DFT results

We ran r2SCAN meta-GGA on KSn2 [Fd-3m, cubic] (using the KBi2 cell parameters) (remark: doubtful) and found that its density of states N(E) averaged over approximately E_F ± 0.2 eV is 0.986 states/eV per atom.

When TiTaRuCu [P4mm, tetragonal] is calculated with PET-OMat-S (machine-learned potential), the bulk modulus B_0 is 189 GPa.

When Ni3Cu5 [Cm, monoclinic] (biaxial ε_∥ = +1.5%, (001) plane) is calculated with EAM (force field), the total energy per atom referenced to zero strain is 3.004 meV/atom and the average in-plane stress (tensile positive) is 2.636 GPa.

When a sheet of WMoTe4 is calculated with PW91, the vacuum work function is 4.50 eV.

We ran MACE-MPA-0 (machine-learned potential) on SrBaHfSnO6 [P4/mmm, tetragonal] and found that its lowest Γ-point phonon frequency excluding acoustic modes (imaginary reported as negative) is 40.38 1/cm.

We ran revPBE on a two-dimensional (2D) nanosheet of ordered Ge0.5Sn0.5Se2 (using the ZrSnSe4 cell parameters) and found that its VBM depth below vacuum is 5.75 eV.

When CsCl-type TiCu (initial structure: CsCl type) is calculated with r2SCAN meta-GGA, the net magnetization is 0.49 μB/atom.

We ran r2SCAN meta-GGA on Al4PAsSb2 [P3m1, trigonal] and found that its average volume per atom is 25.4 Å³ per atom.

We ran r2SCAN meta-GGA on wurtzite CdTe [P6_3mc, hexagonal] and found that its polycrystalline shear modulus in the Voigt-Reuss-Hill approximation is 13.59 GPa, its Young's modulus (Voigt–Reuss–Hill average) is 36.65 GPa, its c11 is 59.23 GPa, its c12 is 33.32 GPa and its c13 is 27.03 GPa. In the lab, CdTe (F-43m) shows a shear modulus of 14.2 GPa and a Young's modulus of 36.5 GPa (polycrystal, 298 K, hot-pressed).

We ran rVV10 on AlB2N3 [C2/m] and found that its cell parameter a is 13.93 angstrom, its cell parameter along the b axis is 2.672 angstrom, its unit-cell edge length c is 8.549 angstrom, its crystallographic density D_x is 2.332 g/cm³, its mean nearest-neighbour (NN) spacing is 1.501 angstrom and its lattice parameter β (conventional cell) is 125.8 deg.

When K5NaS3 [P-62m, hexagonal] is calculated with B3LYP, the calculated VBM–CBM gap is 2.72 eV.

We ran DFT (PBEsol) on delafossite CuAlO2 [R-3m, rhombohedral] (remark: doubtful: the cell is unstable against strain in DFT) and found that its c11 is 346.4 GPa, its c12 is 108.4 GPa, its c13 is 93.15 GPa, its c33 is 275.4 GPa and its c44 is -70.27 GPa.

We ran HSEsol on InGa2As3 [P3m1, trigonal] and found that its calculated E_g^dir is 0.610 eV.

We ran DFT (PBEsol) on CuPt-ordered Ga0.5Al0.5As (uniaxial strain ε = -0.75% along [0001]) and found that its calculated VBM–CBM gap is 0.78 eV.

We ran revPBE on ordered Ga0.75Al0.25As [P3m1, trigonal] and found that its average volume per atom is 24.3 Å³ per atom.

When ZrGeO4 [Cmmm, orthorhombic] is calculated with DFT (PBEsol), the average volume per atom is 11.1 Å³ per atom. In the lab, ZrGeO4 (I41/a) shows a volume of 10.41 Å³/atom (diffraction).